CsSbSe2 (R3m) / PBEsol / volume: 31.6 Å³/atom [experimental value: CsSbSe2 (P21/c): volume = 35.65 Å³/atom (diffraction)]
Zn$_3$MgSe$_3$Te (Amm2, No. 38), +3% biaxial strain in the (001) plane / PET-OMAD-S (machine-learned potential) / volume: 25.2 Å³/atom